K2C2 (I41/acd): theory against experiment

### Density
| source | value | notes |
|---|---|---|
| PBEsol | 1.653 g/cm³ | calculated |
| r²SCAN | 1.61 g/cm³ | calculated |
| HSE06 | 1.61 g/cm³ | calculated |
| r2SCAN+rVV10 | 1.64 g/cm³ | calculated |
| expt. | 1.62 g/cm³ | X-ray |

### Lattice constant c
| source | value | notes |
|---|---|---|
| HSE06 | 14.56 Å | calculated |
| PBEsol | 14.34 Å | calculated |
| expt. | 14.521 Å | diffraction |
| expt. | 14.664 Å | 298 K, powder X-ray diffraction |
| expt. | 14.69 Å | - |

### Volume
| source | value | notes |
|---|---|---|
| PET-OMAD-S (machine-learned potential) | 25.52 Å³/atom | calculated |
| PET-OMat-S (machine-learned potential) | 26.93 Å³/atom | calculated |
| MACE-MPA-0 (machine-learned potential) | 26.2 Å³/atom | calculated |
| PBE+D3 | 26.1 Å³/atom | calculated |
| r²SCAN | 26.29 Å³/atom | calculated |
| PBEsol+D3(BJ) | 24.16 Å³/atom | calculated |
| LDA | 24.13 Å³/atom | calculated |
| r2SCAN+rVV10 | 25.8 Å³/atom | calculated |
| HSE06 | 26.42 Å³/atom | calculated |
| PBEsol | 25.66 Å³/atom | calculated |
| expt. | 26.00 Å³/atom | diffraction |